Simulation summary

## In2TeSe [R3m]
PET-OMAD-S+D3(BJ) (machine-learned potential) results
shear modulus (Hill average): 15.38 GPa
Young's modulus (Hill average): 40.00 GPa
elastic constant C11: 59.99 GPa
elastic constant C12: 23.34 GPa
elastic constant C13: 20.56 GPa
elastic constant C33: 52.46 GPa

## Al3PAs2 [I-4m2], on the lattice of Ga3PAs2
r²SCAN+rVV10 results
shear modulus (Hill average): 47.09 GPa
Young's modulus (Hill average): 119.5 GPa
elastic constant C11: 158.6 GPa
elastic constant C12: 35.47 GPa
elastic constant C13: 65.28 GPa

## Nb6WC2As5 [P3m1]
PET-OMAD-S (machine-learned potential) results
shear modulus (Hill average): 109.8 GPa
Young's modulus (Hill average): 277.1 GPa
elastic constant C11: 286.5 GPa
elastic constant C12: 109.1 GPa
elastic constant C13: 146.9 GPa
elastic constant C33: 402.8 GPa

## CsSb2 [Fd-3m]
PET-OMAD-S (machine-learned potential) results
shear modulus (Hill average): 20.12 GPa
Young's modulus (Hill average): 51.00 GPa
elastic constant C11: 64.83 GPa
elastic constant C12: 22.38 GPa
elastic constant C44: 19.42 GPa
Poisson's ratio (Hill average): 0.267

## rutile (TiO2)
BLYP results
shear modulus (Hill average): 106.5 GPa
Young's modulus (Hill average): 270.9 GPa
elastic constant C11: 249.5 GPa
elastic constant C12: 160.4 GPa
elastic constant C13: 140.3 GPa
measured: shear modulus 111.5 GPa (rutile, polycrystal, 298 K), Young's modulus 283 GPa (rutile, ceramic), C11 268 GPa (single crystal, 300 K), C12 176 GPa (rutile, single crystal, 293 K), C13 149 GPa (rutile, single crystal, 293 K)

## L12 Au3Ag [Pm-3m]
EAM (force field) results
shear modulus (Hill average): 32.22 GPa
Young's modulus (Hill average): 90.43 GPa
elastic constant C11: 179.2 GPa
elastic constant C12: 144.5 GPa
elastic constant C44: 48.72 GPa
Poisson's ratio (Hill average): 0.403

## Mg6SeTe5 [P-3m1]
PET-MAD-S 1.6 (machine-learned potential) results
shear modulus (Hill average): 32.47 GPa
Young's modulus (Hill average): 79.63 GPa
elastic constant C11: 89.16 GPa
elastic constant C12: 26.18 GPa
elastic constant C13: 28.16 GPa
elastic constant C33: 92.73 GPa

## WMoCo6 [P4/mmm]
SevenNet-0 (machine-learned potential) results
shear modulus (Hill average): 83.32 GPa
Young's modulus (Hill average): 227.3 GPa
elastic constant C11: 410.0 GPa
elastic constant C12: 187.2 GPa
elastic constant C13: 240.6 GPa
elastic constant C33: 353.6 GPa